## half-Heusler ZrCoSb (F4̄3m), Si substituting for Sb (SiSb), 1/8 substitution
GGA-PBEsol results
calculated largest eigenvalue gap in the neighborhood of the Fermi level: 0.998 eV
calculated HOMO-LUMO gap: 0.000 eV

## LaYNb₂O₈ (C2)
HSE06+D3(BJ)-ATM results
calculated largest eigenvalue gap in the neighborhood of the Fermi level: 5.091 eV
calculated HOMO-LUMO gap: 5.091 eV

## RhAlO₃ (P6₃/mmc), N substituting for O (NO) (4-fold site), 16.7% N substitution
HSE06 results
calculated largest eigenvalue gap in the neighborhood of the Fermi level: 2.174 eV
calculated HOMO-LUMO gap: 0.719 eV
M_tot per cell: 1 μB
maximum local spin moment: 0.536 μB

## MgCr₂O₄ (I4₁/amd)
GGA-PBE results
calculated largest eigenvalue gap in the neighborhood of the Fermi level: 1.681 eV
calculated HOMO-LUMO gap: 1.681 eV
measured: MgCr2O4 (Fd-3m): band gap = 3.47 eV (nanostructure, UV-vis absorbance)

## TiSn₃S₆Se₂ (Cm), neutral Sn monovacancy (VSn) (next to 5 S and 1 Se), 24-atom supercell
PW91 results
calculated largest eigenvalue gap in the neighborhood of the Fermi level: 0.502 eV
calculated HOMO-LUMO gap: 0.502 eV

## rutile GeO2 (P42/mnm), neutral O vacancy, 24-atom cell
HSE06@PBE results
calculated largest eigenvalue gap in the neighborhood of the Fermi level: 2.171 eV
calculated HOMO-LUMO gap: 2.171 eV
measured: undoped GeO2 (rutile, P42/mnm): band gap = 4.68 eV

## ordered AlP₀.₂₅As₀.₇₅ (Pmm2), neutral P on the Al site (PAl) (next to 4 As), 32-atom supercell
LDA results
calculated largest eigenvalue gap in the neighborhood of the Fermi level: 0.581 eV
calculated HOMO-LUMO gap: 0.123 eV

## diamond cubic Si (Fd-3m)
HSE06 results
calculated largest eigenvalue gap in the neighborhood of the Fermi level: 1.186 eV
calculated HOMO-LUMO gap: 1.186 eV
measured: band gap = 1.11 eV (diamond structure)

## ordered In₀.₂₅Ga₀.₂₅Al₀.₅N (Pm), Ge substituting for Al (GeAl) (site 2 of 2), 25% Ge substitution
GGA-PBEsol results
calculated largest eigenvalue gap in the neighborhood of the Fermi level: 1.294 eV
calculated HOMO-LUMO gap: 0.000 eV

## ordered W₀.₅Mo₀.₅S₁.₅Te₀.₅ (P3m1), neutral Te monovacancy (VTe) (next to 3 Mo), 36-atom supercell
HSE06 results
calculated largest eigenvalue gap in the neighborhood of the Fermi level: 0.294 eV
calculated HOMO-LUMO gap: 0.294 eV

## BaSr₂Ti₃O₉ (P4/mmm), neutral O self-interstitial (Oᵢ), 30-atom supercell
HSE06 results
remark: doubtful: the cell's symmetry or starting geometry may have kept it from a lower structure
calculated largest eigenvalue gap in the neighborhood of the Fermi level: 2.336 eV
calculated HOMO-LUMO gap: 2.336 eV
maximum local spin moment: 1.189 μB

## HgTe (P3₂21), I substituting for Te (ITe), (0001)-oriented, in-plane biaxial strain of +2.25%, 1 of 12 sites doped
GGA-PBEsol results
calculated largest eigenvalue gap in the neighborhood of the Fermi level: 0.265 eV
calculated HOMO-LUMO gap: 0.000 eV
measured: undoped HgTe (zincblende, F-43m): band gap = 0.0 eV (298 K, zero-gap, direct)